{"compound": "WMoCSi", "space_group": "P3m1, trigonal", "system": "-2% biaxial strain in the (0001) plane", "method": "PET-MAD-S 1.6 (machine-learned potential)", "V/N [A^3/atom]": 12.2}
{"compound": "rocksalt TiC", "expt.": "volume = 10.13 Å³/atom (diffraction)", "method": "MEAM (force field)", "V/N [A^3/atom]": 10.8}